Simulation summary

1. tetragonal Ni₃Pt₄Ga [I4/mmm]: r²SCAN magnetization M 0.4 Bohr magnetons per atom
2. hexagonal Ca₂InN [P6₃/mmc]: r²SCAN formation energy -0.8 eV atom⁻¹
3. La2MgAl7 [P-4m2]: r²SCAN magnetization M 0.0 Bohr magnetons per atom
4. orthorhombic CdP₂: DD-RSH-CAM with spin-orbit coupling calculated band-gap energy 2.1 eV [observed: CdP2 (P43212): band gap 2.02 eV (single crystal, 293 K)]
5. Ag2HgSnTe2S2 [P1]: HSE calculated band-gap energy 0.8 eV
6. monoclinic W₂N₃ [Cm], dilute-limit Se incorporation: r²SCAN E_sol(Se_N) 1.69 eV, enthalpy of solution of Se substituting for N at the solubility limit 2.57 eV, misfit volume of substitutional selenium on the nitrogen sublattice 8.4 Å^3
7. Ti3GaH [Pm-3m]: r²SCAN formation energy -0.5 eV atom⁻¹
8. clinopyroxene CaMnSi₂O₆: r²SCAN+U+rVV10 magnetization M 0.0 Bohr magnetons per atom
9. Co7Pt [Fm-3m], dilute Nb solute: r²SCAN solution energy of Nb 0.06 eV, E_sol(Nb) at the solubility limit 1.55 eV, relaxation volume of the Nb solute 5.9 Å^3
10. alpha-SnS [Pnma]: HSE calculated direct gap Eg^dir 1.48 eV, calculated band gap including spin-orbit coupling 1.16 eV [observed: smallest direct gap 1.29 eV (orthorhombic layered Pmcn, 300 K, polarised photoluminescence), band gap 1.09 eV (orthorhombic, 300 K)]
11. rhombohedral Bi₃ScO₆ [R3̄]: r²SCAN magnetization M 0.0 Bohr magnetons per atom
12. Tl3ErSe3 [R-3]: r²SCAN mass density 7.50 g/cm³, energy above the convex hull of competing phases 52 meV atom⁻¹
13. β-Ga₂O₃ [C2/m]: G0W0 with the Bethe-Salpeter equation (from r²SCAN) (remark: estimated for the indirect exciton, with the direct one at 4.70 eV) calculated optical band gap (G0W0-BSE) 4.61 eV [observed: band gap 4.6 eV (beta, monoclinic, powder, 300 K, diffuse reflectance)]
14. orthorhombic La₅Pb₂As [Pbam]: r²SCAN+rVV10 largest local moment 0.10 μ_B, μ_0M_s 0.00 T, abs((N_↑ − N_↓)/(N_↑ + N_↓)) at EF 0.00 %, energy change from FM to the most stable non-FM ordering -24 meV per magnetic atom
15. (111̄)-oriented monoclinic Sr₂V₃O₉ surface [Cc]: r²SCAN+U+rVV10 surface energy γ 0.9 J m-2
16. trigonal Li₂TiO₂F [P3̄m1]: r²SCAN formation energy -2.9 eV atom⁻¹
17. (101)-oriented tetragonal ordered Ta₀.₅Nb₀.₅O₂ surface [I4₁/a]: r²SCAN (remark: perhaps lowered by a distortion) surface energy γ 1.3 J m-2
18. triclinic Ca₄AlTi₃Si₄O₁₉F [P1̄]: r²SCAN formation energy -3.3 eV atom⁻¹
19. L12 FePd₃ [Pm3̄m]: r²SCAN atomic volume 14 Å³ per atom
20. orthorhombic K₃NbTe₄ [Pnma]: r²SCAN+rVV10 calculated band-gap energy 1.4 eV
21. SrZnOSe [P63mc]: r²SCAN mass density 4.98 g/cm³, energy above the convex hull of competing phases 0 meV atom⁻¹, E_coh 4.16 eV atom⁻¹
22. C49 TiSi₂ [Cmcm]: r²SCAN (remark: −0.77 eV on another face) r²SCAN adsorption energy of O -1.543 eV
23. orthorhombic Sr₂PbO₄ [Pbam]: DD-RSH-CAM with spin-orbit coupling calculated band-gap energy 3.6 eV [observed: band gap 1.75 eV (orthorhombic Pbam, powder, 300 K, UV-Vis diffuse reflectance)]
24. monoclinic Ti₄Ta₂C₅F [C2/m]: r²SCAN formation energy -1.2 eV atom⁻¹